At the WC level, SrAg5 (F-43m) shows a density of states within about 0.2 eV of the Fermi level of 0.463 states/eV per atom.
At the r2SCAN level, CdIn2GeSbAs3 (Cm) (uniaxially strained by +0.75% along [010]) shows a longest distance from Sb to its first shell of neighbours of 2.806 Å and a mean transverse strain of -0.216 %.
At the mBEEF level, Cu3Au-type Mn3Ge (under biaxial strain of -1% in the (001) plane) shows a computed band gap of 0.00 eV. Experiment gives unstrained Mn3Ge (phase not stated) a band gap of 0 eV (a metal, no gap).
According to WC, IrGa (P63/mmc) has a volume of 15.8 Å³/atom. Experimentally, IrGa (Pm-3m) has a volume of 13.55 Å³/atom (diffraction).
At the r2SCAN+D3(BJ) level, Cs2GeF2Cl4 (I4/mmm) (at 1 GPa) shows a mean electronic relative permittivity of 2.625, a long-wavelength refractive index (mean over directions) of 1.620 and a birefringence (extraordinary less ordinary index) of -0.063.
At the HSE06 level, Ta4CoCuAl4 (Amm2) shows a density of states within about 0.2 eV of the Fermi level of 0.369 states/eV per atom, a spin polarisation near the Fermi level of 9.84 % and a largest spin moment on one atom of 1.786 μB.
According to LDA, Ga2STe2 (I41md) (remark: without LO-TO splitting) has a top optical phonon of 373 cm-1.
According to PBEsol, Ag2GeCdCl6 (R3) has an energy of formation of -0.75 eV/atom.
According to r2SCAN, HfTaNbC2 (Imm2) (under biaxial strain of +2% in the (001) plane) has a computed band gap of 0.00 eV.
According to PBEsol, CdSc2In (C2/m) has a density of states within about 0.4 eV of the Fermi level of 0.784 states/eV per atom and a highest zone-centre vibration of the computed cell of 242.6 cm⁻¹.
According to MACE-MPA-0 (machine-learned potential), TaW3Si8 (Pmmm) has a shear modulus (Hill average) of 181.8 GPa, a Young's modulus (Hill average) of 446.8 GPa, a Poisson's ratio (Hill average) of 0.229, a longitudinal speed of sound in a polycrystal of 7.314 km/s, a transverse speed of sound in a polycrystal of 4.337 km/s and an elastic Debye temperature of 597.6 K.
At the GFN1-xTB (tight binding) level, B3N2P (P3m1) shows a volume of 7.8 Å³/atom.
According to PBEsol, Zr2ZnN (C2/m) has a density of states within about 0.4 eV of the Fermi level of 0.499 states/eV per atom and a highest zone-centre vibration of the computed cell of 526.0 cm⁻¹.
According to r2SCAN+D3(BJ), ZrSn2Se6 (C2/m) has a lattice constant a of 14.03 Å, a lattice constant b of 3.806 Å, a lattice constant c of 9.218 Å, a density of 5.624 g/cm³, a mean distance to the nearest neighbour of 2.695 Å and a β of the conventional cell of 105.6 °.
At the r2SCAN level, orthorhombic BaSi2 (Pnma) (uniaxially strained by +1.5% along [001]) shows a computed band gap of 1.03 eV. As measured, unstrained BaSi2 (orthorhombic BaSi2 type, Pnma) has a band gap of 1.3 eV (300 K, indirect).
According to r2SCAN+SOC, orthorhombic PtGe has a volume of 16.4 Å³/atom. Experiment gives it a volume of 16.14 Å³/atom (diffraction).
At the HSE06+D3(BJ) level, CN6O (Pnma) shows a computed band gap of 5.19 eV.
According to r2SCAN+SOC, Ti5VNiPd (Pmm2) has a volume of 15.0 Å³/atom.
At the r2SCAN level, LaZr3 (Pmm2) shows an energy of formation of 0.16 eV/atom.
According to PET-OMat-S (machine-learned potential), Hf2Co (I4/mcm) has an energy of formation of -0.31 eV/atom.
At the HSE06 level, AlB2-type TiB2 ((10-10)-plane biaxial strain: +2.4%, cell clamped out of plane) shows a computed band gap of 0.00 eV. Experiment gives unstrained TiB2 (P6/mmm) a band gap of 0 eV (a metal, no gap).
At the HSE06 level, CaLaIrNi (Amm2) (remark: doubtful: it includes the strain energy of another functional's geometry) shows an energy of formation of -0.40 eV/atom.
At the HSE06 level, NaInH4 (Cmcm) shows a mean electron mass of 0.62 m_e.
At the WC level, Ba2SnMnO6 (Fm-3m) (remark: not the ground state) shows a net moment of 0.30 μB/atom.